Computed values

Formula  Space group  Case  Functional  Result  lab value
V2Cu  Immm  -  Meep, on r2SCAN  wire-grid extinction ratio at 365 nm 33.8 dB; wire-grid transmittance at 365 nm 67 %  -
SrSnS3  Pnma  -  HSE06+D3  theoretical band gap 1.63 eV  -
B2 RuAl  Pm-3m  -  r2SCAN  resistivity at 300 K of a square wire 8 nm wide in r2SCAN, with any correction for spin-orbit coupling 11.6 μΩ cm; Drude lifetime of the electrons at 300 K in r2SCAN, with any correction for spin-orbit coupling 11.2 fs; phonon-limited resistivity at 77 K by Ziman's formula 0.91 μΩ cm; plasma energy in r2SCAN, with any correction for spin-orbit coupling 8.02 eV; rise of the phonon-limited resistivity with temperature at 300 K in r2SCAN, with any correction for spin-orbit coupling 0.373 % per K; ratio of the highest to the lowest resistivity by direction in r2SCAN, with any correction for spin-orbit coupling 1.00  -
Sc5Ga2O2  Imma  -  r2SCAN  London penetration depth without defects in r2SCAN, with any correction for spin-orbit coupling 124 nm; coherence length without defects in r2SCAN, with any correction for spin-orbit coupling 1238 nm; product of λ and the phonons' mean square energy 205 meV²; logarithmic mean energy of the phonons that couple in r2SCAN, with any correction for spin-orbit coupling 14.5 meV  -
tolovkite (IrSbS)  P213  -  PBEsol, with HSE06's band energies  acoustic phonons' share of the holes' resistance, to the nearest 5% 5 %; momentum relaxation time of holes 55 fs; hole mobility from full matrix elements, along the best axis 210 cm²/(V s); size of the Seebeck coefficient with 10¹⁸ holes per cm³, by that model 490 μV/K; holes' density-of-states mass on HSE06's bands 1.49 mₑ; weighted hole mobility, the mobility times the density-of-states mass to the power 3/2 380 cm²/(V s)  -
ScMo2O6  P2_1/c  (010) face  r2SCAN  surface energy 1.06 J/m2  -
Ag4TeS5  I4/m  -  HSE06  theoretical band gap 0.00 eV  -
Sr2YTaO6  P2_1/c  -  HSE06  theoretical band gap 5.52 eV  band gap 4.7 eV (powder, diffuse reflectance)
ZnIn2SnO6  R3  -  DD-r2SCANH with spin-orbit coupling  theoretical band gap 3.96 eV  -
Cu3TiO4  P2/m  -  r2SCAN+U  bulk modulus 145 GPa  -
BaNiO3  Pm-3m  -  r2SCAN  least plasma energy over polarisations 3.85 eV; ratio of the second-greatest to the greatest of the three principal plasma energies 1; share of sunlight that a flat surface absorbs 42 %; transmittance of daylight through a film 200 nm thick 0.00 %; plasmonic quality −ε1/ε2 at 555 nm 0.91; reflectance at 555 nm 54 %  -
MgO  F-43m  -  r2SCAN  largest coupling of a longitudinal thickness vibration 6.3 %; largest longitudinal piezoelectric strain coefficient 5.1 pC/N; largest longitudinal piezoelectric stress coefficient 0.90 C/m²; largest transverse coefficient e31,f of a clamped film 0.78 C/m²; largest longitudinal piezoelectric voltage coefficient 90.9 mV m/N; largest harvesting figure e31,f²/ε 12.1 GPa  -